First-principles data

formula & symmetry & case & measured & theory & remark & result \\
\hline
ScCu4P2 & #166 & (11-20) surface plane, thickness t = 5.9 Å & - & DFT (LDA) & - & electronic density of states near the Fermi level (within about 0.2 eV) 0.444 states/eV per atom \\
MnNi2 & I41/amd & (001) surface, 5.4 Å film & - & DFT (r2SCAN) & - & electron work function 4.76 eV \\
Ta2O5 & #59 & Al_Ta defect, x_Al = 25% & undoped Ta2O5 (phase not stated): band gap 3.9 eV & r2SCAN+rVV10 & - & calculated width of the largest electronic gap close to E_F 1.569 eV; calculated occupied-unoccupied gap 0.000 eV \\
BaRu2O8 & C2/m & - & - & DFT (r2SCAN) & - & cell length a 10.79 Å; cell parameter along the b axis 5.321 Å; cell length c 6.746 Å; theoretical density 4.309 g/cm3; mean NN distance 1.816 Å; β (conventional cell) 111.6 ° \\
antiperovskite Co4N & - & C_N defect, substituted fraction x = 1/8 & - & DFT (r2SCAN) & - & electronic density of states near the Fermi level (within about 0.4 eV) 0.888 states/eV per atom; spin polarisation of the electronic states near the Fermi level -75.79 %; total magnetization of the cell 54.39 μB; largest local spin magnetic moment μ_spin 2.115 μB \\
BaCaZnTe3 & Cmcm & neutral Te vacancy (5-fold site), 36-atom cell, from the pure elements & - & PET-OMat-S+D3(BJ) (machine-learned potential) & - & formation energy E_f 2.55 eV \\
MgYAgAu & I4/mmm & - & - & DFT-PBEsol & - & formation energy -0.51 eV atom⁻¹ \\
W3ReSe8 & #25 & Mo_W defect (site 3 of 3), substituted fraction x = 1/6 & - & GFN1-xTB (tight binding) & doubtful: it relaxed to a cell whose proportions differ from the given one's by over 8% & electronic density of states near the Fermi level (within about 0.4 eV) 0.220 states/eV per atom \\
Be2C & Fm-3m & - & volume 6.77 Å³/atom (diffraction) & PET-MAD-S 1.6 (machine-learned potential) & - & mean atomic volume 6.7 A^3/atom \\
Cd2AlBiO6 & #146 & In_Cd defect (site 2 of 2), substituted fraction x = 1/8 & - & DFT (LDA) & doubtful: it includes the strain energy of another functional's geometry & substitutional energy -1.49 eV \\
Ta2Te3 & - & V_Te (q = 0) defect (site 3 of 3) in a sheet, 30-atom supercell, Ta-rich conditions & - & hybrid DFT (HSE06) & doubtful: it includes the strain energy of another functional's geometry & formation energy E_f 2.30 eV \\
Ru2Co7Cu7 & #156 & - & - & DFT (LDA) & doubtful: it includes the strain energy of another functional's geometry & formation energy 0.16 eV atom⁻¹ \\
LaPtPdAl2 & #129 & (100) surface plane, thickness t = 4.4 Å & - & hybrid DFT (HSE06) & doubtful & electronic density of states near the Fermi level (within about 0.2 eV) 0.410 states/eV per atom \\
Sn2Pb3Se5S & C2/m & - & - & DFT (r2SCAN) & - & electronic density of states near the Fermi level (within about 0.4 eV) 0.250 states/eV per atom \\
Rb2CuAuCl6 & #139 & (100) surface plane, thickness t = 3.5 Å & - & DFT-PBEsol & - & VBM depth below vacuum 5.34 eV \\
BaMgSiS4 & #11 & V_Mg (q = 0) defect, periodic cell with 28 atoms & - & hybrid DFT (HSE06) & - & avg. 1NN radial relaxation around the defect (+ outward, − inward) 0.052 Å; maximum host-atom displacement 0.781 Å \\
GeSb2Te4 & #160 & Zn_Ge defect, substituted fraction x = 1/4 & - & DFT (LDA) & doubtful: it includes the strain energy of another functional's geometry & substitutional energy 0.10 eV \\
ecandrewsite (ZnTiO3) & - & vanadium substituting for Zn, x_V = 12.5% & undoped ZnTiO3 (R-3): band gap 3.1 eV & r2SCAN50 & doubtful & calculated width of the largest electronic gap close to E_F 5.811 eV \\
LiCaSb & Pnma & (001) surface, 12.3 Å film & - & hybrid DFT (HSE06) & - & absorbed-to-incident intensity ratio I_abs/I_0 at 589 nm (free-standing film) 8.889 %; absorbed-to-incident intensity ratio I_abs/I_0 at 193 nm (free-standing film) 14.52 % \\
Ag2S3 & Fdd2 & (100) surface, 6.0 Å film & - & hybrid DFT (HSE06) & - & calculated direct gap E_g,dir 1.985 eV \\
Ni2ZnSn2Pb2 & #8 & - & - & DFT (LDA) & - & calculated bandgap 0.00 eV \\
CuInSnTe2Se2 & #1 & - & - & DFT (r2SCAN) & - & harmonic average of the effective mass of holes over crystal directions 0.198 m₀; alloy formation enthalpy from the I-4 parent compounds CuInSnTe4 and CuInSnSe4 7.235 meV/atom \\
alpha-BiFeO3 & - & Mo_Fe defect, substituted fraction x = 1/6 & - & HISS & - & calculated occupied-unoccupied gap 2.336 eV; total magnetization of the cell 2 μB; largest local spin magnetic moment μ_spin 4.146 μB \\
BaGeP2 & #122 & V_P (q = 0) defect, 32-atom cell, μ_i = μ_i(pure element) & - & r2SCAN+SOC & doubtful: it includes the strain energy of another functional's geometry & formation energy E_f 1.41 eV \\
InBiO2 & #194 & (10-10) surface plane, thickness t = 14.5 Å & - & HISS & doubtful: it includes the strain energy of another functional's geometry & surface energy per unit area 0.65 J/m^2 \\
Cu2SiSe3 & Imm2 & - & - & DFT-PBEsol & - & Debye temperature Θ_D from the average sound velocity 290.1 K \\
Ta2CrFe3 & #166 & Fe_Cr (q = 0) defect, periodic cell with 24 atoms & - & PBEsol+DMFT & - & maximum long-time d-shell magnetic moment in the paramagnetic phase 0.775 μB; maximum instantaneous local moment of a d shell 2.082 μB \\
NiCu2Si & I-4m2 & neutral Ni vacancy, 32-atom cell, from the pure elements & - & DFT-PBEsol & - & formation energy E_f 1.26 eV \\
Pd5Au & C2/m & neutral C interstitial, 36-atom cell & - & r2SCAN+SOC & - & electronic density of states near the Fermi level (within about 0.4 eV) 1.277 states/eV per atom \\
MnCoAl2 & #225 & V_Al (q = 0) defect, periodic cell with 32 atoms & - & DFT (r2SCAN) & - & avg. 1NN radial relaxation around the defect (+ outward, − inward) -0.326 Å; maximum host-atom displacement 0.707 Å \\
RuRh & #164 & (10-11) surface plane, thickness t = 9.0 Å & - & DFT-PBEsol & - & electronic density of states near the Fermi level (within about 0.2 eV) 1.380 states/eV per atom \\
Ir4CoAl5 & #123 & (110) surface plane, thickness t = 4.2 Å & - & HSE12s & - & electronic density of states near the Fermi level (within about 0.2 eV) 0.397 states/eV per atom; spin polarisation of the electronic states near the Fermi level 10.45 %; largest local spin magnetic moment μ_spin 1.839 μB \\